1. Pt5CoSi2Ge (Pm): GGA-PBEsol V/N 14.1 A^3/atom
2. rutile ZnF2 (P42/mnm): LDA V/N 11.1 A^3/atom [experiment: volume 11.56 Å³/atom (293 K, diffraction)]
3. TaSbS5 (Amm2): vdW-DF-cx (remark: doubtful) mean density of states in a window of roughly ±0.2 eV centred on EF 0.269 states/eV per atom
4. Cd3Ta (I4/mmm), at 8 GPa: RPBE mean density of states in a window of roughly ±0.2 eV centred on EF 0.814 states/eV per atom, Fermi-surface average of vF 3.599 10⁵ m/s
5. SnC3 (P-4m2), +1.6% uniaxial strain along [001], other dimensions held: PBE0@PBE calculated band gap 1.56 eV
6. AgMg2GaSe4 (Pmn21): r2SCAN+D4 calculated band gap 2.10 eV
7. silicon diselenide (Ibam), -1.2% uniaxial strain along [001]: PBE+D3(BJ) orientationally averaged effective hole mass (harmonic average) 1.187 m_0, E(ε) − E(0) 1.241 meV/atom, uniaxial stress (tension positive) -1.061 GPa
8. PVO3 (P4mm), at 5 GPa: GGA-PBE mean density of states in a window of roughly ±0.2 eV centred on EF 0.369 states/eV per atom, spin polarization near EF 50.47 %, max. atomic spin moment ms 1.117 Bohr magnetons
9. BaPt2Te3 (P41212): LDA (remark: doubtful: it includes the strain energy of another functional's geometry) E_f -0.58 eV/atom
10. Co3NiPt4 (Im-3m), on the lattice of Co3NiFe4: GGA-PBE mean density of states in a window of roughly ±0.2 eV centred on EF 1.900 states/eV per atom, spin polarization near EF -46.93 %, max. atomic spin moment ms 1.436 Bohr magnetons
11. Zr2AgCuSi4 (P-4m2), +1% uniaxial strain along [110]: PET-OMat-S (machine-learned potential) V/N 16.4 A^3/atom
12. V2WNb2C5 (R-3m), +1% biaxial strain in the (0001) plane: GGA-PBEsol εzz (z normal to the (0001) plane) -0.861 %
13. Pb2ZrSnO6 (P4mm): SevenNet-l3i5 (machine-learned potential) (remark: without LO-TO splitting) highest phonon wavenumber at q = 0 (without LO–TO splitting) 670 cm⁻¹
14. AlB2As3 (P3m1): MS2 calculated band gap 0.69 eV
15. fluorite-type PtIn2: SCAN V/N 21.3 A^3/atom [experiment: volume 21.48 Å³/atom (diffraction)]
16. alpha-germanium selenide: rev-vdW-DF2 total energy with respect to the NaCl-type structure 0.13 meV/atom
17. cuprous oxide (Pn-3m), -1.2% biaxial strain in the (111) plane: GGA-PBEsol lowest ω_opt(Γ) (< 0 if imaginary) 61.12 cm⁻¹
18. Cu6AlSn (Pmm2), -1.5% uniaxial strain along [001]: GGA-PBEsol V/N 12.9 A^3/atom
19. tetragonal cesium superoxide, -2% biaxial strain in the (001) plane: GGA-PBEsol calculated band gap 0.00 eV
20. SnGe2Si3N8 (Pm), +2.4% biaxial strain in the (001) plane: GGA-PBE (remark: doubtful) orientationally averaged effective hole mass (harmonic average) 1.361 m_0
21. CrMnO4 (Cmmm): GGA-PBEsol mean density of states in a window of roughly ±0.2 eV centred on EF 0.355 states/eV per atom, spin polarization near EF -67.99 %, max. atomic spin moment ms 2.147 Bohr magnetons
22. Ba2TiPbO6 (P4/mmm): r²SCAN effective mass of electrons 0.29 m_0
23. Cs3NbO8 (I-42m): GGA-PBE density 4.266 g/cm³, mean nearest-neighbor separation 1.932 angstrom, cell length a 7.516 angstrom, unit-cell parameter c 8.538 angstrom, mean radius of the first coordination shell around the cesium site 3.098 angstrom [experiment: a = 7.395 Å (powder X-ray diffraction)]
24. FeO (P42/mmc): GGA-PBE (remark: not the ground state) V/N 10.4 A^3/atom [experiment: FeO (R-3m): volume 10.05 Å³/atom (10 K, diffraction)]
25. TiTaNbRu3 (Pmm2), at 2 GPa: GGA-PBEsol maximum distance from Nb to its first-shell neighbors 3.264 angstrom, volume strain εV -0.779 %
26. Mg2GeZnO4 (R3m): HSE calculated minimum direct energy gap 3.220 eV
27. rock-salt BaSe (Fm-3m): r²SCAN calculated band gap 2.39 eV [experiment: band gap 3.58 eV]
28. PtMnSb (I-4m2): GGA-PBE (remark: not the ground state) calculated band gap 0.00 eV
29. macedonite (lead titanate), +3% biaxial strain in the (001) plane, other dimensions held: LDA E(ε) − E(0) 24.16 meV/atom, avg. in-plane stress (+ = tension) 9.834 GPa
30. Mo2Al3 (I4/mmm): r²SCAN V/N 15.3 A^3/atom
31. TiNbAl6 (P4/mmm): GGA-PBEsol (remark: doubtful: it includes the strain energy of another functional's geometry) E_f -0.42 eV/atom
32. Be2AsI (P3m1): r2SCAN+D3(BJ) (remark: without LO-TO splitting) highest phonon wavenumber at q = 0 (without LO–TO splitting) 622 cm⁻¹